{"compound": "Nb3Sb2", "space_group": "R-3m", "system": "at 2 GPa", "method": "r2SCAN", "volumetric change [%]": -1.502}
{"compound": "MnCu2GeS4", "space_group": "I-42m", "system": "+2% biaxial strain in the (001) plane", "method": "HSE06", "max. atomic spin moment ms [μ_B]": 4.464, "measured": "unstrained MnCu2GeS4 (Pmn21): ordered moment = 4.3 μB (for Mn, neutron diffraction)"}
{"compound": "Ga2Co2Ir2TiHf", "space_group": "P-4m2", "system": "on the lattice of HfMnIr2Co2Ga2", "method": "HSE06", "density of states within about 0.2 eV of the Fermi energy [states/eV per atom]": 0.206, "spin polarization around the Fermi energy [%]": 99.01, "max. atomic spin moment ms [μ_B]": 1.527}
{"compound": "Ruddlesden–Popper Ru2Sr3O7", "space_group": "I4/mmm", "method": "PBEsol", "volume per atom [Å^3/atom]": 13, "measured": "volume = 12.96 Å³/atom (diffraction)"}
{"compound": "In5Ti3", "space_group": "Pmmm", "method": "PBEsol", "a [Å]": 4.176, "lattice parameter b [Å]": 4.286, "lattice parameter c [Å]": 8.621, "ρ [g/cm³]": 7.724, "average nearest-neighbour interatomic distance [Å]": 2.935}
{"compound": "PtRh3V2", "space_group": "Cmmm", "system": "+4.5% shear strain between [010] and [001]", "method": "PBEsol", "density of states within about 0.2 eV of the Fermi energy [states/eV per atom]": 0.974, "strain energy per atom [meV per atom]": 12.58, "τ_shear [GPa]": 6.666}
{"compound": "Li2NiIn", "space_group": "F-43m", "method": "r2SCAN", "remark": "without LO-TO splitting", "highest phonon wavenumber at q = 0 (without LO–TO splitting) [cm-1]": 408}
{"compound": "NbMnO3", "space_group": "R-3c", "method": "HSE06", "max. atomic spin moment ms [μ_B]": 4.515}
{"compound": "HgTa2O6", "space_group": "P42/mnm", "system": "+1.5% biaxial strain in the (001) plane", "method": "PBEsol", "volume per atom [Å^3/atom]": 13}
{"compound": "Sn2Pd4Mg3", "space_group": "P-3m1", "method": "optB86b-vdW", "remark": "doubtful: it includes the strain energy of another functional's geometry", "enthalpy of formation [eV/atom]": -0.6}
{"compound": "SnGe2SiSe8", "space_group": "P-4", "system": "-1% biaxial strain in the (100) plane", "method": "HSE06", "volume per atom [Å^3/atom]": 29}
{"compound": "C2H8N4O3", "space_group": "P2_1/c", "method": "r2SCAN+D3(BJ)", "remark": "doubtful", "effective mass of electrons [mₑ]": 3.33}
{"compound": "Co2RuTa", "space_group": "P4/mmm", "system": "+1.2% uniaxial strain along [100]", "method": "PBEsol", "density of states within about 0.2 eV of the Fermi energy [states/eV per atom]": 1.027, "average Fermi velocity [10⁵ m/s]": 3.221, "strain energy per atom [meV per atom]": 1.252, "uniaxial stress (tension positive) [GPa]": 2.682}
{"compound": "Zr2MoC2", "space_group": "P-6m2", "system": "on the lattice of Ti2MoC2", "method": "HSE06", "density of states within about 0.2 eV of the Fermi energy [states/eV per atom]": 0.201}
{"compound": "ordered Ge0.6Si0.4", "space_group": "Imma", "method": "r2SCAN", "enthalpy of formation [eV/atom]": 0.0}
{"compound": "Al3InAs3Sb", "space_group": "Amm2", "method": "AK13", "directional harmonic mean hole mass ⟨1/mh*⟩⁻¹ [mₑ]": 0.286}
{"compound": "BiInCsH", "space_group": "P3m1", "system": "+1% biaxial strain in the (0001) plane", "method": "MACE-MPA-0 (machine-learned potential)", "strain energy per atom [meV per atom]": 0.849, "average of the two in-plane principal stresses (tension taken as positive) [GPa]": 0.398}
{"compound": "Al3Ga2In2Sb7", "space_group": "R3m", "method": "r2SCAN", "remark": "doubtful: the gap is so narrow that the bands may be inverted", "effective mass of electrons [mₑ]": 0.04}
{"compound": "CoGe2", "space_group": "Cmce", "method": "PET-OMat-S (machine-learned potential)", "G_VRH [GPa]": 55.99, "modulus of elasticity (Hill average) [GPa]": 145.8, "νH": 0.302, "polycrystalline P-wave velocity [km s⁻¹]": 5.063, "vt (polycrystal) [km s⁻¹]": 2.695, "elastic-constant Debye temperature TD [K]": 366.3}
{"compound": "ZrMoWO8", "space_group": "Cm", "method": "PBEsol", "remark": "doubtful", "directional harmonic mean hole mass ⟨1/mh*⟩⁻¹ [mₑ]": 2.015}
{"compound": "CaSr2Br6", "space_group": "C2/m", "method": "LDA", "remark": "doubtful: it includes the strain energy of another functional's geometry", "enthalpy of formation [eV/atom]": -2.4}
{"compound": "Zn4CdMgS6", "space_group": "P3m1", "method": "PBEsol", "directional harmonic mean hole mass ⟨1/mh*⟩⁻¹ [mₑ]": 0.586, "G_VRH [GPa]": 26.00, "modulus of elasticity (Hill average) [GPa]": 69.45, "elastic tensor component C11 [GPa]": 105.6, "elastic tensor component C12 [GPa]": 53.70}
{"compound": "Al2Ga2Sc3N7", "space_group": "R3m", "system": "+2.4% uniaxial strain along [11-20], other dimensions held", "method": "r2SCAN", "remark": "doubtful", "effective mass of electrons [mₑ]": 0.44}
{"compound": "LuPd2Sb", "space_group": "Fm-3m", "method": "MACE-MPA-0 (machine-learned potential)", "remark": "doubtful: the cell is unstable against strain in DFT", "G_VRH [GPa]": 22.10, "modulus of elasticity (Hill average) [GPa]": 62.29, "elastic tensor component C11 [GPa]": 123.2, "elastic tensor component C12 [GPa]": 109.6, "elastic tensor component C44 [GPa]": 45.84, "νH": 0.409}
{"compound": "Pt5Cr", "space_group": "Pm", "system": "+1.2% uniaxial strain along [010]", "method": "HSE03", "calculated E_gap [eV]": 0.0}
{"compound": "FrCrS2", "space_group": "R-3m", "system": "spins parallel", "method": "r2SCANh", "max. atomic spin moment ms [μ_B]": 2.887}
{"compound": "BiInKH", "space_group": "P3m1", "method": "vdW-DF2", "G_VRH [GPa]": 9.83, "modulus of elasticity (Hill average) [GPa]": 24.64, "elastic tensor component C11 [GPa]": 41.43, "elastic tensor component C12 [GPa]": 15.62, "elastic tensor component C13 [GPa]": 8.39, "elastic tensor component C33 [GPa]": 18.05}
{"compound": "Sn2FeNb6", "space_group": "P-62m", "method": "r2SCAN+rVV10", "volume per atom [Å^3/atom]": 18}
{"compound": "PdFe5Mn2", "space_group": "Imm2", "method": "MACE-MPA-0 (machine-learned potential)", "remark": "not the ground state; without LO-TO splitting", "highest phonon wavenumber at q = 0 (without LO–TO splitting) [cm-1]": 254}
{"compound": "V2O", "space_group": "P-3m1", "system": "on the lattice of Ti2O", "method": "WC", "calculated E_gap [eV]": 0.0}
{"compound": "Sr2TeBr2", "space_group": "R-3m", "method": "r2SCAN+rVV10", "volume per atom [Å^3/atom]": 37}
{"compound": "PtSn2VSe8", "space_group": "P3m1", "method": "r2SCAN+rVV10", "enthalpy of formation [eV/atom]": -0.5}